C4H4Cl2 in P-1
functional: LDA
mean electron mass: 1.49 electron masses

Ni2PdCuSn4 in P-3m1
functional: GGA-PBEsol
bulk modulus: 118 GPa

Pt<sub>3</sub>RuNi<sub>4</sub> in No. 25
functional: MACE-MPA-0 (machine-learned potential)
volume: 13.3 Å³ per atom

monoclinic NbTe<sub>2</sub> in No. 12, biaxially strained by -1% in the (100) plane
functional: r²SCAN
lattice constant b: 3.657 Å
lattice constant c: 9.510 Å
density: 7.054 g/cm³
mean distance to the nearest neighbour: 2.748 Å
shortest distance from Te to its first shell of neighbours: 2.675 Å
longest distance from Te to its first shell of neighbours: 2.931 Å
experiment: NbTe2 (distorted 1T (1T') monoclinic, C2/m): a = 19.39, b = 3.642, c = 9.375 Å (300 K, X-ray diffraction, on the paper's own axes); unstrained NbTe2 (monoclinic, distorted octahedral, C2/m): density 7.37 g/cm³

MgMn<sub>2</sub>NbO<sub>6</sub> in No. 1
functional: CHGNet 0.3.0 (machine-learned potential)
volume: 11.5 Å³ per atom

P<sub>2</sub>S<sub>2</sub>Te in No. 139
functional: r²SCAN
density of states within about 0.2 eV of the Fermi level: 0.400 states/eV per atom

LiScNiSi in No. 216
functional: MACE-MPA-0 (machine-learned potential)
lowest optical phonon at the zone centre (negative if imaginary): 192.6 cm⁻¹

15R-ZnS in R3m, +0.75% shear strain between [1-100] and [11-20]
functional: WC
mean electron mass: 0.17 electron masses
experiment: unstrained ZnS (phase not stated): electron mass 0.27 m_e (300 K, zincblende and wurtzite not distinguished)

Mo2Ga3Si in Fdd2
functional: SevenNet-0 (machine-learned potential)
remark: doubtful: it relaxed to a cell whose proportions differ from the given one's by over 8%
lowest optical phonon at the zone centre (negative if imaginary): 46.53 cm⁻¹

Hg<sub>2</sub>Zn<sub>5</sub>Te<sub>7</sub> in No. 119
functional: Stillinger-Weber (force field)
shear modulus (Hill average): 18.07 GPa
Young's modulus (Hill average): 48.24 GPa
elastic constant C11: 77.22 GPa
elastic constant C12: 31.66 GPa
elastic constant C13: 38.39 GPa
elastic constant C33: 67.35 GPa

GaAlTe2 in I4/mcm
functional: GGA-PBEsol
volume: 26.5 Å³ per atom

VTe3 in Cmcm, at 0.5 GPa
functional: r²SCAN+D3(BJ)
lattice constant a: 3.523 Å
lattice constant b: 13.09 Å
lattice constant c: 8.430 Å
density: 7.411 g/cm³
mean distance to the nearest neighbour: 2.726 Å
shortest distance from V to its first shell of neighbours: 2.678 Å

Ca<sub>2</sub>MgNi<sub>4</sub>Al<sub>3</sub> in No. 115, lattice parameters set to Ca<sub>2</sub>MgPt<sub>4</sub>Al<sub>3</sub> values
functional: HSE06
density of states within about 0.2 eV of the Fermi level: 0.344 states/eV per atom

LaLuO<sub>3</sub> in No. 156
functional: r²SCAN
elastic Debye temperature: 281.2 K

B5PAs4 in R3m
functional: SevenNet-l3i5 (machine-learned potential)
energy of formation: -0.11 eV per atom

MnSn2 in I4/mcm
functional: optB88-vdW
net moment: 0.84 μB per atom

Gd2CN2O2 in P-3m1
functional: r²SCAN
volume: 14.5 Å³ per atom

ScCrO<sub>4</sub> in No. 141, ferromagnetic configuration
functional: r²SCAN
net moment: 0.17 μB per atom

TaMoRuIr<sub>5</sub> in No. 25
functional: r²SCAN-L
remark: doubtful: it includes the strain energy of another functional's geometry
energy of formation: -0.45 eV per atom

GaBP<sub>2</sub> in No. 156, biaxially strained by +0.8% in the (11-20) plane
functional: PET-MAD-S 1.6 (machine-learned potential)
energy relative to the unstrained cell: 1.791 meV/atom
mean in-plane stress, positive in tension: 2.223 GPa

Zr3Se2 in I4/mmm
functional: r²SCAN+D3(BJ)
volume: 21.5 Å³ per atom

Ta<sub>3</sub>W<sub>2</sub> in No. 139
functional: r²SCAN
volume: 17.0 Å³ per atom

RhPt<sub>4</sub>Ag<sub>3</sub> in No. 156
functional: MS-B86bl
net moment: 0.11 μB per atom

Mn<sub>3</sub>FeV<sub>2</sub>Al<sub>2</sub> in No. 69
functional: MACE-MPA-0 (machine-learned potential)
remark: without LO-TO splitting
top optical phonon: 368 cm⁻¹

Hg<sub>4</sub>PbSe<sub>4</sub>Te in No. 44
functional: r²SCAN
calculated smallest direct gap: 0.176 eV

HfTe<sub>3</sub> in No. 129
functional: r²SCAN
volume: 28.9 Å³ per atom

Mg<sub>6</sub>Te<sub>5</sub>Se in No. 12, -1.2% [010] uniaxial strain
functional: r²SCAN
remark: doubtful
mean electron mass: 0.24 electron masses

K<sub>2</sub>Ca<sub>2</sub>SbBi in No. 99
functional: HSE06
calculated band gap: 1.74 eV

Ru<sub>3</sub>Cu<sub>4</sub>Co in No. 38
functional: GGA-PBEsol
remark: doubtful: it relaxed to a cell whose proportions differ from the given one's by over 8%
volume: 12.1 Å³ per atom

WMo<sub>6</sub> in No. 12
functional: GGA-PBEsol
density of states within about 0.2 eV of the Fermi level: 0.623 states/eV per atom

VMnIrCo in No. 47
functional: LDA
remark: without LO-TO splitting
top optical phonon: 256 cm⁻¹

Sc2Mg3Ge in Pm
functional: PET-OMat-S (machine-learned potential)
bulk modulus: 50 GPa